Benchmark for AlSb (F-43m)

Melting point: calculated: r2SCAN meta-GGA 1394 K | experiment: 1080 °C, or 1353 K (zincblende); 1333 K (zincblende); 1338 K (CRC Handbook value)
Debye temperature: calculated: MS2 294 K; PBE0 302 K; PET-OMat-S+D3(BJ) (machine-learned potential) 278 K; HSE06 hybrid DFT 299.2 K; DFT-LDA 287.2 K; TPSS 285.2 K; r²SCAN+D3(BJ) 298.3 K; PET-MAD-S 1.6 (machine-learned potential) 269.1 K; GGA-PBE 282.4 K; revPBE 281 K; r2SCAN meta-GGA 297.7 K; PBE+D3(BJ) 283.9 K; vdW-DF-cx 280 K; PBEsol+D3(BJ) 280.2 K | experiment: 292 K; 295.4 K (zincblende, from elastic constants, referred to 0 K); 295 K (sphalerite, 300 K)
Hole mobility at 300 K: calculated: PBEsol on HSE06 bands + SOC 463.7 cm²/(V s) | experiment: 0.042 m²/(V s), or 420 cm²/(V s) (300 K, pure); 400 cm²/(V s) (zincblende, 300 K); 505 cm²/(V s) (295 K, Hall mobility); 450 cm²/(V s) (8.9e+14 carriers per cm³, 295 K, Hall mobility, room-temperature Hall measurement)